DFT results

[GFN1-xTB (tight binding)] 2H-WSSe (P6₃mc) (remark: doubtful: it relaxed to a cell whose proportions differ from the given one's by over 8%; without LO-TO splitting): highest zone-center phonon = 419 cm-1 [experimental value: WSSe (P3m1): highest zone-centre phonon = 422 cm⁻¹ (film, 1 layer, 10 K, Raman)]
[rev-vdW-DF2] ordered Sn₀.₅Ge₀.₅O₂ (Cmmm), pressure: 2.5 GPa: volume = 11.1 Å³/atom
[DFT (PBEsol)] scandium aluminate (ScAlO₃) (R3) (remark: doubtful: the k-points may have missed a band edge, or a crossing of bands): electron effective mass = 4.79 m_e
[PBE+D3(BJ)] cadmium sulphide (CdS) (F-43m), using the CdSe cell parameters: bulk modulus = 31 GPa [experimental value: unstrained CdS (hexagonal, P63mc): bulk modulus = 59 GPa (293 K, polycrystal average from single-crystal data)]